Formula, Symmetry, Theory, Result, experimental value
Ge2 Nb1 Si6 Ti2 Zr1, C222, PET-MAD-S 1.6 (machine-learned potential), compression modulus 126 GPa, -
clinopyroxene MgGeO₃, -, HSE06@PBE, calculated E_gap 4.18 eV, "MgGeO3 (Pbca): optical gap 5.68 eV (polycrystal, 295 K, diffuse reflectance)"